DFT results

When LuInAl$_{2}$O$_{6}$ in R3, #146 is calculated with HSE06@PBE, the calculated energy band gap is 4.58 eV.
When a sheet of HfZrSn2S8 in Pm (2 layers) is calculated with HSE06@PBE, the calculated energy band gap is 2.19 eV.
We ran HSE06@PBE on NaNbS$_{2}$ in P6$_{3}$/mmc, #194 and found that its calculated energy band gap is 0.99 eV.
When a nanosheet of ZrMoS$_{4}$ in Pmma, #51 (number of layers: 1) is calculated with LDA, the calculated energy band gap is 0.00 eV.
Experiment gives ZnO (P63mc) a band gap of 3.2 eV (300 K). When ZnO is calculated with LDA, the calculated energy band gap is 0.62 eV.
Experiment gives bulk LiBiO3 (Pccn) an optical gap of 1.8 eV (diffuse reflectance). When a (11-20)-oriented surface of LiBiO$_{3}$ in R-3c, #167 (d$_{slab}$ = 8.2 Å) is calculated with PBE, the calculated energy band gap is 0.18 eV.
We ran LDA on the (11-20) surface of PbSnSSe in R3m (12.8 Å film) and found that its calculated energy band gap is 0.88 eV.
We ran r2SCAN on the (10-10) surface of Pt2Si in P-62m (11.2 Å film) and found that its calculated energy band gap is 0.00 eV.
When a (0 1 0)-oriented surface of TiSnO$_{4}$ in Cmmm, #65 (d$_{slab}$ = 13.4 Å) is calculated with LDA, the calculated energy band gap is 1.85 eV.
When W$_{7}$Ta in P-4m2, #115 is calculated with RPBE, the calculated energy band gap is 0.00 eV.
When BaSrAu$_{4}$O$_{8}$ in I-4, #82 is calculated with B3LYP, the calculated energy band gap is 3.30 eV.
We ran PBE0@PBE on a (1 0 0)-oriented surface of SnSi$_{2}$ in I-4m2, #119 (8.2 Å thick hydrogen-passivated film) and found that its calculated energy band gap is 2.11 eV.
Experimentally, bulk GaP0.5As0.5 (alloy, F-43m) has a band gap of 2.0 eV (300 K). We ran PBE+D3(BJ) on a (11-20)-oriented surface of CuPt-ordered GaP$_{0.5}$As$_{0.5}$ in R3m, #160 (d$_{slab}$ = 8.0 Å) and found that its calculated energy band gap is 1.21 eV.
We ran PBEsol on a film, in (111) orientation, of Ag (ca. 10 Å thick, outermost silver exchanged for aluminum) and found that its calculated energy band gap is 0.00 eV.
We ran PW91 on ordered Al$_{0.75}$In$_{0.25}$As in P-43m, #215 and found that its calculated energy band gap is 1.15 eV.
We ran WC on Ti$_{2}$NbCN$_{2}$ in Immm, #71 and found that its calculated energy band gap is 0.00 eV.